compound  space group  case  experimental value  method  remark  result
Al3NP2  C222  -  -  optB86b-vdW  doubtful: the gap is so narrow that the bands may be crossed or inverted  calculated lowest direct band-gap energy E_dir 0.384 eV
BaCu2TiTe3Se  P1  -  -  PET-OMat-S (machine-learned potential)  -  ΔH_f -0.74 eV per atom
tetragonal strontium titanate  -  +1% [100] uniaxial strain  unstrained SrTiO3 (cubic perovskite, Pm-3m): highest zone-centre phonon 544 cm⁻¹ (single crystal, 300 K, infrared ellipsometry)  DFT (r2SCAN)  without LO-TO splitting  highest Γ-point phonon frequency 831 1/cm
Ta2WSnS8  P3m1  keeping the Ta2WSnSe8 lattice  -  rVV10  -  D(E) averaged from about 0.4 eV below to about 0.4 eV above E_F 0.405 states/eV per atom
CaSiN2  I-42d  at 15 GPa  -  DFT (r2SCAN)  -  lowest optical phonon frequency at Γ (imaginary shown as negative) 217.0 1/cm; direction-averaged optical dielectric constant 4.712; n_avg (long-wavelength limit, mean over directions) 2.171; optical birefringence (extraordinary minus ordinary) -0.072
SrSnN  P4/nmm  -  -  optB88-vdW  -  D(E) averaged from about 0.2 eV below to about 0.2 eV above E_F 0.213 states/eV per atom
Cd2HgS3  P63mc  -  -  PET-OMat-S (machine-learned potential)  -  ΔH_f -0.47 eV per atom
Sn3GeSi2  Imm2  -  -  DFT (LDA)  -  bulk modulus 62 GPa
HfNbInAl  P4mm  -  -  PET-OMat-S (machine-learned potential)  -  G_Hill 40.14 GPa; Hill Young's modulus E_H 108.3 GPa; C11 237.4 GPa; C12 47.60 GPa; C13 84.66 GPa; C33 172.8 GPa
ZnHfO3  R-3  -  -  r2SCAN+rVV10  -  average volume per atom 11.4 Å³ per atom
CaAlF6  Fm-3m  +1.5% [111] uniaxial strain  -  PET-MAD-S 1.6 (machine-learned potential)  -  lowest optical phonon frequency at Γ (imaginary shown as negative) -42.30 1/cm
TiIr2Ga  I4/mmm  -  -  DFT (PBEsol)  -  D(E) averaged from about 0.2 eV below to about 0.2 eV above E_F 0.254 states/eV per atom; mean Fermi velocity ⟨v_F⟩ 7.375 10⁵ m/s; G_Hill 113.1 GPa; Hill Young's modulus E_H 295.7 GPa; C11 366.2 GPa; C12 204.7 GPa
Cs3RbPd2H8  P-4  -  -  DFT (r2SCAN)  -  CBM effective mass 1.10 m_e
SnSi2  P3m1  +3.6% isotropic strain within the (0001) plane  -  GFN1-xTB (tight binding)  -  strain energy E_s 22.85 meV/atom; average of the two in-plane principal stresses (tension taken as positive) 3.767 GPa
InAlN2  I-42d  -1% [001] uniaxial strain  -  DFT (PBEsol)  -  strain energy E_s 0.500 meV/atom; uniaxial stress (tension positive) -1.145 GPa
dititanium nitride  Pmmn  -  -  hybrid DFT (HSE06)  -  calculated band gap E_g 0.00 eV